Computed values

Formula  Space group  Case  Functional  Remark  Result  measured
HBiSe₂O₆  Cc  2D form, 3-layer slab  r²SCAN+D3(BJ)  doubtful  ionization energy 5.71 eV  -
RhNi₄Cu₁₅  P4/mmm  -  HSE  -  density of states within about 0.4 eV of the Fermi level 0.351 states/eV per atom  -
rhombohedral LaAlO3  R-3c  -  WC  -  calculated widest gap near the Fermi level 3.785 eV; calculated gap between filled and empty levels 3.785 eV  band gap = 5.6 eV (single crystal, optical measurement)
MnP-type platinum silicide  -  bismuth atom occupying a platinum lattice site (Bi_Pt), substituted fraction x = 1/16  r²SCAN+SOC  doubtful: it includes the strain energy of another functional's geometry  substitution energy 5.53 eV  -
Ba₂Se₃  Cmc2₁  neutral barium vacancy (V_Ba), in the selenium-rich limit, using a cell of 30 atoms  PBEsol+D3(BJ)  doubtful: it includes the strain energy of another functional's geometry  defect formation energy 1.12 eV  -
Ba₂Cu₄Zn₅  C2/m  platinum atom occupying a copper lattice site (Pt_Cu) (next to 2 Cu and 4 Zn), 25% Pt doping  HSE  -  density of states within about 0.4 eV of the Fermi level 0.368 states/eV per atom  -
Sr₂PtAuAl₁₂  I4/mmm  -  PET-MAD-S 1.6 (machine-learned potential)  -  energy of formation -0.44 eV/atom  -
TiIrO₄  Pmn2₁  neutral oxygen vacancy (V_O) (next to 2 Ir and 1 Ti), relative to the pure elements, supercell of 48 atoms  SevenNet-0 (machine-learned potential)  -  defect formation energy 2.44 eV  -
CdZn₃S₃Se(010) surface  Cm  7.8 Å thick  LDA  doubtful: it includes the strain energy of another functional's geometry  surface energy 0.57 J/m2  -
BaSr2InGaSn2  Imm2  -  AM05  -  density of states within about 0.4 eV of the Fermi level 0.392 states/eV per atom  -
O1-NiO2  P-3m1  Sc substituting for Ni, 1 in 9  r²SCAN+rVV10  -  net spin moment of the cell 1 μB; largest spin moment on one atom 0.112 μB  -
K₃LaF₆  C2/m  -  HSE  -  calculated band gap 7.92 eV  -
InTaO₄ (indium tantalate)  C2/m  hafnium atom occupying a tantalum lattice site (Hf_Ta), substituted fraction x = 1/6  RS-DDH  -  calculated gap between filled and empty levels 3.036 eV; net spin moment of the cell 1 μB; largest spin moment on one atom 0.837 μB  -
Pd6Ag2B  Fm-3m  (111) surface, 18.5 Å film  MGGAC  doubtful  density of states within about 0.2 eV of the Fermi level 0.386 states/eV per atom  -
Cd2HgS2Se  I-4m2  neutral Se-on-S antisite, 30-atom cell  r²SCAN  -  calculated widest gap near the Fermi level 0.701 eV; calculated gap between filled and empty levels 0.701 eV  -
Hf₃GeO₈  I-42m  -  HSE  -  calculated widest gap near the Fermi level 6.384 eV; calculated gap between filled and empty levels 6.384 eV  -
6H-barium ruthenate  -  fluorine atom occupying an oxygen lattice site (F_O) (site 1 of 2), substituted fraction x = 1/18  HSE  doubtful: the cell isn't fully relaxed  density of states within about 0.4 eV of the Fermi level 0.262 states/eV per atom  -
V₂OH₂F₂  C2/c  -  r²SCAN+rVV10  doubtful  mean electron mass 4.43 m_e  -
Ti₅Nb₃C₄  Cm  neutral niobium vacancy (V_Nb) (site 2 of 2), 24-site supercell  GGA-PBEsol  -  density of states within about 0.4 eV of the Fermi level 0.608 states/eV per atom  -
MoN  P63/mmc  -  r²SCAN  -  lattice constant a 2.845 Å; lattice constant c 11.39 Å  -
Sc₃Zn₂Ga  P-3m1  -  GGA-PBEsol  -  bulk modulus 85 GPa  -
WSTe  P-6m2  neutral interstitial hydrogen atom (Hᵢ), relative to the pure elements, supercell of 24 atoms  SevenNet-0+D3(BJ) (machine-learned potential)  -  defect formation energy 0.51 eV  -
hexagonal gallium telluride  -  beryllium atom occupying a gallium lattice site (Be_Ga), substituted fraction x = 1/16  PET-MAD-S 1.6+D3(BJ) (machine-learned potential)  -  substitution energy 0.66 eV  -
Mo₄Cr₅(110) surface  I4/mmm  12.6 Å thick  HSE  doubtful: it includes the strain energy of another functional's geometry  surface energy 3.14 J/m2  -